Task: estimate the revPBE result for cubic CuNi₄FeS₈ [F-43m, #216] (remark: doubtful: it includes the strain energy of another functional's geometry).
Answer: formation energy -0.21 eV/atom

Q: What does rev-vdW-DF2 give for tetragonal molybdenum monoboride (+2% uniaxial strain along [110])?
A: The density of states within about 0.2 eV of the Fermi level is 0.337 states/eV per atom.

Q: What does SevenNet-l3i5 (machine-learned potential) give for cubic Ti₃Sn [Pm-3m, #221] (-0.75% uniaxial strain along [001])?
A: The volume is 18.1 Å³/atom.

Task: estimate the DFT (PBEsol) result for HfZrTiN3 [P3m1].
Answer: formation energy -1.93 eV/atom

Q: What does r2SCAN meta-GGA give for a 2D sheet of CdTeMoO₆ (-3% uniaxial strain in its plane, at right angles to a shortest lattice vector)?
A: The energy relative to the unstrained cell is 1.449 meV/atom and the uniaxial stress, positive in tension is -1.343 N/m.

Q: What does GFN1-xTB (tight binding) give for Ga3AlN4 [P-43m] (+2% biaxial strain in the (001) plane, other dimensions held)?
A: The energy relative to the unstrained cell is 6.671 meV/atom and the mean in-plane stress, positive in tension is 3.960 GPa.

Q: What does DFT-LDA give for LiPdSi2 [Cmcm] (on the lattice of LiNiSi2)?
A: The density of states within about 0.2 eV of the Fermi level is 0.324 states/eV per atom.

Task: estimate the DFT (PBE) result for trigonal zirconium dioxide [P3₁21, #152].
Answer: theoretical smallest direct gap 4.707 eV
When ZrO2 (monoclinic, P21/c) is measured, the smallest direct gap is 5.3 eV (electron energy loss spectroscopy).

Task: estimate the r2SCAN meta-GGA result for orthorhombic IrGe [Pnma, #62] (+0.5% biaxial strain in the (001) plane).
Answer: longest distance from Ir to its first shell of neighbours 3.179 Å and strain normal to the (001) plane -0.538 %

Task: estimate the r2SCAN meta-GGA result for monoclinic ordered Sn₀.₅Ge₀.₅Se₀.₂₅Te₀.₇₅ [Cm, #8] (-1.5% uniaxial strain along [001]).
Answer: lattice constant a 14.41 Å, lattice constant b 4.283 Å, lattice constant c 7.718 Å, density 6.016 g/cm³, mean distance to the nearest neighbour 2.836 Å and shortest distance from Ge to its first shell of neighbours 2.825 Å

Task: estimate the PET-OMat-S (machine-learned potential) result for CsLuC2O6 [C2/c] (+2% uniaxial strain along [100]).
Answer: energy relative to the unstrained cell 0.615 meV/atom and uniaxial stress, positive in tension 0.615 GPa

Q: What does DFT (PBE) give for Na8InHg3Pb4 [P-6m2]?
A: The volume is 30.5 Å³/atom.

Task: estimate the PET-OMat-S (machine-learned potential) result for tetragonal silver [I4/mmm, #139].
Answer: energy relative to the fcc structure 20.99 meV/atom

Q: What does DFT (PBEsol) give for monoclinic TaMo₅N₆ [C2/m, #12] (at 6 GPa)?
A: The lattice constant a is 12.32 Å, the lattice constant b is 2.828 Å, the lattice constant c is 7.484 Å, the density is 10.53 g/cm³, the mean distance to the nearest neighbour is 2.146 Å and the shortest distance from Ta to its first shell of neighbours is 2.156 Å.

Q: What does DFT (PBE) give for ZrHfN2 [P4/mmm]?
A: The elastic constant C13 is 114.1 GPa, the elastic constant C33 is 566.0 GPa, the elastic constant C44 is 117.1 GPa, the Poisson's ratio (Hill average) is 0.255, the longitudinal speed of sound in a polycrystal is 6.684 km/s and the transverse speed of sound in a polycrystal is 3.834 km/s.

Task: estimate the PET-OMat-S (machine-learned potential) result for NiSi [Pmmn] (-1.5% uniaxial strain along [100]).
Answer: volume 11.5 Å³/atom
Measurements on unstrained NiSi (Pnma) find a volume of 12.10 Å³/atom (diffraction).